Calculated properties

crystal & symmetry & system & measured & method & result \\
\hline
Si3P4 & I-43d & - & - & DFT (PBE) & formation energy 0.04 eV per atom \\
orthorhombic AlB$_{3}$N$_{4}$ & Imm2, no. 44 & - & - & PBE+D3(BJ) & volume 10.3 Å³ per atom \\
cubic Fe$_{7}$Ru & Im$\bar{3}$m, no. 229 & - & - & DFT (PBEsol) & volume 11.4 Å³ per atom \\
GaAlP2 & R3m & +4.5% biaxial strain in the (0001) plane & - & GFN1-xTB (tight binding) & volume 23.4 Å³ per atom \\
orthorhombic VWCN & Pmm2, no. 25 & - & - & PET-MAD-S 1.6 (machine-learned potential) & formation energy -0.60 eV per atom \\
SnGeSeTe & - & 2D sheet, uniaxially strained in-plane by -0.8%, normal to a shortest lattice vector & - & PBE+D3(BJ) & energy relative to the unstrained cell 0.154 meV/atom; uniaxial stress, positive in tension -0.129 N/m \\
V2MoRu & Fm-3m & at 1.5 GPa & - & WC & lowest optical phonon at the zone centre (negative if imaginary) 203.3 cm⁻¹ \\
NaNO2 & Imm2 & - & optical gap = 3.14 eV (293.15 K, optical absorption edge) & GW (G0W0 from PBE) & calculated band gap 6.61 eV \\